First-principles data

compound; space group; case; experiment; method; remark; volume [Å³/atom]
orthorhombic Co4Cs2Se3S; Amm2; -; -; DFT-r2SCAN; doubtful; 22.8
monoclinic Cd2Pb2S3Te; Pm; +4.5% strain applied along the [010] axis; -; HISS; -; 30.6
cubic NiAlP (nickel aluminum phosphide); F-43m; -; -; DFT-PBEsol; -; 13.3
tetragonal RbAg2PS4; I-42m; -; -; PET-OMat-S (machine-learned potential); -; 24.0
KLiCdS2; P3m1; -; -; TM; -; 22.8
BN; P-6m2; +1% uniaxial strain along [0001]; unstrained BN (F-43m): volume 5.91 Å³/atom (diffraction); vdW-DF-cx; -; 8.7
rhombohedral Al5P2As2N; R3m; -; -; HSEsol; -; 19.0
cubic Ca-Li compound CaLi; Pm-3m; -; -; DFT-PBEsol; -; 30.6